YCd3 (Cmcm): theory against experiment

Volume
- calculated, r2SCAN+rVV10: 22.89 Å³/atom
- calculated, PBEsol: 22.48 Å³/atom
- calculated, r2SCAN: 23.34 Å³/atom
- expt.: 23.13 Å³/atom (diffraction)